We ran DFT (PBEsol) on Sr2AuN (space group Cmcm) and found that its average volume per atom is 22.8 A^3/atom. Measurements on it find a volume of 23.61 Å³/atom (diffraction).

We ran Stillinger-Weber (force field) on ordered Cd0.5Zn0.5Se (space group R3m) and found that its average volume per atom is 25.1 A^3/atom.

When Rb4MnBi2 (space group C222_1) is calculated with DFT (PBE), the average volume per atom is 48.4 A^3/atom.

When CdSnSTe (space group P4/mmm) is calculated with PET-OMat-S (machine-learned potential), the average volume per atom is 27.2 A^3/atom.

We ran SevenNet-0 (machine-learned potential) on SrPbHf2O6 (space group P4/mmm) and found that its average volume per atom is 14.3 A^3/atom.

We ran SevenNet-0 (machine-learned potential) on ordered YTa0.5Nb0.5O4 (space group P2) (uniaxial strain ε = -1.5% along [010]) and found that its average volume per atom is 12.6 A^3/atom.

We ran DFT (PBEsol) on LuF3 (space group P-3m1) and found that its average volume per atom is 13.8 A^3/atom.

We ran PBE+D3(BJ) on AlB5As6 (space group P-6m2) and found that its average volume per atom is 19.1 A^3/atom.

We ran DFT (PBEsol) on ordered CdS0.8Te0.2 (space group R3m) (uniaxial strain ε = -1.5% along [0001]) and found that its average volume per atom is 26.4 A^3/atom.

We ran SevenNet-0 (machine-learned potential) on MnS (space group Fm-3m) and found that its average volume per atom is 16.8 A^3/atom. As measured, MnS (F-43m) has a volume of 21.95 Å³/atom (diffraction).

When ordered YSc0.5Ga0.5N2 (space group R-3m) (uniaxial strain ε = -4.5% along [1-100]) is calculated with SevenNet-0+D3(BJ) (machine-learned potential), the average volume per atom is 12.2 A^3/atom.

When Li2Ni3SbO8 (space group R-3m) (biaxially strained by +4.5% in the (0001) plane) is calculated with DFT (PBEsol), the average volume per atom is 10.7 A^3/atom.

When ZnCd2F2Br4 (space group Pmmm) is calculated with PET-MAD-S 1.6 (machine-learned potential), the average volume per atom is 28.7 A^3/atom.

When KBiHf2O6 (space group Pmm2) is calculated with SevenNet-0 (machine-learned potential), the average volume per atom is 14.4 A^3/atom.

We ran r2SCAN meta-GGA on rock-salt InSe (space group Fm-3m) and found that its average volume per atom is 25.2 A^3/atom.

When SnGeSi (space group Cm) (biaxially strained by +1.6% in the (001) plane) is calculated with MACE-MPA-0 (machine-learned potential), the average volume per atom is 26.2 A^3/atom.